PtSi [P213] | GGA-PBE | enthalpy of formation: -0.47 eV atom⁻¹; vs measured: PtSi (Pnma): formation enthalpy -120 kJ/mol (298.15 K)
InAlO3 [Cm] | SevenNet-l3i5 (machine-learned potential) | lowest ω<sub>opt</sub>(Γ) (< 0 if imaginary): 51.08 cm^-1
fluorite calcium difluoride, +1% biaxial strain parallel to (111) | r²SCAN | computed min. direct gap: 8.223 eV; vs measured: unstrained CaF2 (Fm-3m): smallest direct gap 12.1 eV (far-UV reflectance)
Ge4Se3Te [Pm] | SCAN (remark: doubtful: it includes the strain energy of another functional's geometry) | enthalpy of formation: -0.12 eV atom⁻¹